Simulation summary

Bi4Ca4NbS8Y7 (space group P3m1)
functional: r2SCAN
remark: the magnetic order is undecided
largest atomic magnetic moment: 1.65 Bohr magnetons
magnetic polarization J: 0.05 T
absolute spin polarisation at the Fermi level: 8 %
energy of the lowest non-ferromagnetic order relative to the ferromagnetic state: -7 meV per magnetic atom

Ba4BiSe3 (space group Pm-3m)
functional: r2SCAN+rVV10
largest atomic magnetic moment: 0.40 Bohr magnetons
magnetic polarization J: 0.03 T
absolute spin polarisation at the Fermi level: 48 %
energy of the lowest non-ferromagnetic order relative to the ferromagnetic state: 6 meV per magnetic atom

GaCrSe3 (space group R3m)
functional: r2SCAN+rVV10
remark: the magnetic order is undecided
largest atomic magnetic moment: 2.94 Bohr magnetons
magnetic polarization J: 0.31 T
energy of the lowest non-ferromagnetic order relative to the ferromagnetic state: 0.0 meV per magnetic atom

platinum manganese (space group P4/mmm)
functional: r2SCAN
largest atomic magnetic moment: 4.04 Bohr magnetons
magnetic polarization J: 0.00 T
absolute spin polarisation at the Fermi level: 0.00 %
energy of the lowest non-ferromagnetic order relative to the ferromagnetic state: -184.8 meV per magnetic atom
lab value: ordered moment 4.3 μB (tetragonal, for Mn, 290 K)

NbPdAs8 (niobium palladium arsenide) (space group P-31c)
functional: r2SCAN+rVV10
largest atomic magnetic moment: 0.49 Bohr magnetons
magnetic polarization J: 0.04 T
absolute spin polarisation at the Fermi level: 24 %
energy of the lowest non-ferromagnetic order relative to the ferromagnetic state: 10 meV per magnetic atom

La6Pd16In7 (space group Fm-3m)
functional: r2SCAN
remark: the magnetic order is undecided
largest atomic magnetic moment: 0.04 Bohr magnetons
magnetic polarization J: 0.02 T
absolute spin polarisation at the Fermi level: 3 %

ordered Sr0.25Ca0.75Mn2O4 (space group P1)
functional: r2SCAN+U
largest atomic magnetic moment: 3.36 Bohr magnetons
magnetic polarization J: 0.00 T
energy of the lowest non-ferromagnetic order relative to the ferromagnetic state: -21 meV per magnetic atom

NiPt (space group Pm)
functional: r2SCAN
remark: the magnetic order is undecided
largest atomic magnetic moment: 1.06 Bohr magnetons
magnetic polarization J: 0.52 T
absolute spin polarisation at the Fermi level: 43 %
energy of the lowest non-ferromagnetic order relative to the ferromagnetic state: 0.0 meV per magnetic atom
lab value: Ni0.5Pt0.5 (alloy, Fm-3m): ordered moment 0.28 μB (for Ni, magnetic diffuse neutron scattering), saturation moment per atom 0.22 μB (average moment per atom)

LiSc3Al2 intermetallic (space group Fd-3m)
functional: r2SCAN
remark: the magnetic order is undecided
largest atomic magnetic moment: 0.14 Bohr magnetons
magnetic polarization J: 0.07 T
absolute spin polarisation at the Fermi level: 28 %
energy of the lowest non-ferromagnetic order relative to the ferromagnetic state: 2 meV per magnetic atom

LaMgCo4 intermetallic (space group F-43m)
functional: r2SCAN
largest atomic magnetic moment: 1.65 Bohr magnetons
magnetic polarization J: 0.68 T
absolute spin polarisation at the Fermi level: 77 %

Bi24Cu7FeO48 (bismuth copper iron oxide) (space group C2)
functional: r2SCAN+U
largest atomic magnetic moment: 3.03 Bohr magnetons
magnetic polarization J: 0.05 T

NaTiVO4 (sodium titanium vanadium oxide) (space group Pnma)
functional: r2SCAN
largest atomic magnetic moment: 1.39 Bohr magnetons
magnetic polarization J: 0.00 T
energy of the lowest non-ferromagnetic order relative to the ferromagnetic state: -6 meV per magnetic atom

La5Ni2PtGa2Si3BrF (space group P3m1)
functional: r2SCAN+rVV10
remark: the magnetic order is undecided
largest atomic magnetic moment: 0.20 Bohr magnetons
magnetic polarization J: 0.02 T
absolute spin polarisation at the Fermi level: 13 %
energy of the lowest non-ferromagnetic order relative to the ferromagnetic state: 0.0 meV per magnetic atom

Sr3IrO6 (strontium iridium oxide) (space group Ia-3)
functional: r2SCAN+rVV10
largest atomic magnetic moment: 1.18 Bohr magnetons
magnetic polarization J: 0.00 T
energy of the lowest non-ferromagnetic order relative to the ferromagnetic state: -32 meV per magnetic atom

K8FeSb7S16 (space group C2)
functional: r2SCAN+rVV10
largest atomic magnetic moment: 3.63 Bohr magnetons
magnetic polarization J: 0.00 T
energy of the lowest non-ferromagnetic order relative to the ferromagnetic state: -6 meV per magnetic atom

triclinic cupric tungstate
functional: r2SCAN
largest atomic magnetic moment: 0.68 Bohr magnetons
magnetic polarization J: 0.00 T
energy of the lowest non-ferromagnetic order relative to the ferromagnetic state: -15 meV per magnetic atom
lab value: ordered moment 0.67 μB (for Cu)

MgV10Cu7 intermetallic (space group Amm2)
functional: r2SCAN
largest atomic magnetic moment: 1.54 Bohr magnetons
magnetic polarization J: 0.01 T
absolute spin polarisation at the Fermi level: 0.00 %

Sr32RhSn16 (space group Im-3m)
functional: r2SCAN
largest atomic magnetic moment: 1.29 Bohr magnetons
magnetic polarization J: 0.00 T
energy of the lowest non-ferromagnetic order relative to the ferromagnetic state: -15 meV per magnetic atom

KSr3Ir2Ta2O12 (space group Pn-3)
functional: r2SCAN
largest atomic magnetic moment: 0.23 Bohr magnetons
magnetic polarization J: 0.05 T
absolute spin polarisation at the Fermi level: 77 %
energy of the lowest non-ferromagnetic order relative to the ferromagnetic state: 9 meV per magnetic atom

SrScTi3SiN3 (space group Cmcm)
functional: r2SCAN
remark: the magnetic order is undecided
largest atomic magnetic moment: 0.20 Bohr magnetons
magnetic polarization J: 0.00 T
absolute spin polarisation at the Fermi level: 0.00 %
energy of the lowest non-ferromagnetic order relative to the ferromagnetic state: -2 meV per magnetic atom

FeAlSi (iron aluminum silicide) (space group I4mm)
functional: r2SCAN
remark: the magnetic order is undecided
largest atomic magnetic moment: 1.31 Bohr magnetons
magnetic polarization J: 0.00 T
absolute spin polarisation at the Fermi level: 0.00 %
energy of the lowest non-ferromagnetic order relative to the ferromagnetic state: -4 meV per magnetic atom

G-phase Al12Mn
functional: r2SCAN
largest atomic magnetic moment: 2.09 Bohr magnetons
magnetic polarization J: 0.00 T
absolute spin polarisation at the Fermi level: 0.00 %
energy of the lowest non-ferromagnetic order relative to the ferromagnetic state: -97 meV per magnetic atom

Cs3MoO5 (cesium molybdenum oxide) (space group Ibam)
functional: r2SCAN+U
remark: the magnetic order is undecided
largest atomic magnetic moment: 0.93 Bohr magnetons
magnetic polarization J: 0.06 T
energy of the lowest non-ferromagnetic order relative to the ferromagnetic state: 0.0 meV per magnetic atom

TiB3O6 (space group P63cm)
functional: r2SCAN
largest atomic magnetic moment: 0.43 Bohr magnetons
magnetic polarization J: 0.00 T
energy of the lowest non-ferromagnetic order relative to the ferromagnetic state: -52 meV per magnetic atom

U3Ni3Sb4 (space group I-43d)
functional: r2SCAN+rVV10
remark: the magnetic order is undecided
largest atomic magnetic moment: 2.04 Bohr magnetons
magnetic polarization J: 0.11 T
energy of the lowest non-ferromagnetic order relative to the ferromagnetic state: -4 meV per magnetic atom

K2Ba (space group P63/mmc)
functional: r2SCAN+rVV10
remark: the magnetic order is undecided
largest atomic magnetic moment: 0.05 Bohr magnetons
magnetic polarization J: 0.01 T

FeIrAl2 intermetallic (space group I4/mmm)
functional: r2SCAN
largest atomic magnetic moment: 2.13 Bohr magnetons
magnetic polarization J: 0.00 T
absolute spin polarisation at the Fermi level: 0.00 %
energy of the lowest non-ferromagnetic order relative to the ferromagnetic state: -107 meV per magnetic atom

Hf4Ga3 intermetallic (space group I-43d)
functional: r2SCAN
remark: the magnetic order is undecided
largest atomic magnetic moment: 0.14 Bohr magnetons
magnetic polarization J: 0.09 T
absolute spin polarisation at the Fermi level: 40 %

FeCo2Pd6 (space group P-31m)
functional: r2SCAN
largest atomic magnetic moment: 3.41 Bohr magnetons
magnetic polarization J: 0.86 T
absolute spin polarisation at the Fermi level: 66 %
energy of the lowest non-ferromagnetic order relative to the ferromagnetic state: 9 meV per magnetic atom

As8Bi23MoTe24 (space group Cm)
functional: r2SCAN+rVV10
largest atomic magnetic moment: 2.11 Bohr magnetons
magnetic polarization J: 0.02 T
energy of the lowest non-ferromagnetic order relative to the ferromagnetic state: 1 meV per magnetic atom

ScCo2 intermetallic (space group P63/mmc)
functional: r2SCAN
largest atomic magnetic moment: 1.69 Bohr magnetons
magnetic polarization J: 0.69 T
absolute spin polarisation at the Fermi level: 47 %
energy of the lowest non-ferromagnetic order relative to the ferromagnetic state: 66 meV per magnetic atom

Na3Fe3Te2O12 (space group Ia-3d)
functional: r2SCAN+rVV10
remark: the magnetic order is undecided
largest atomic magnetic moment: 3.66 Bohr magnetons
magnetic polarization J: 0.00 T
energy of the lowest non-ferromagnetic order relative to the ferromagnetic state: -52 meV per magnetic atom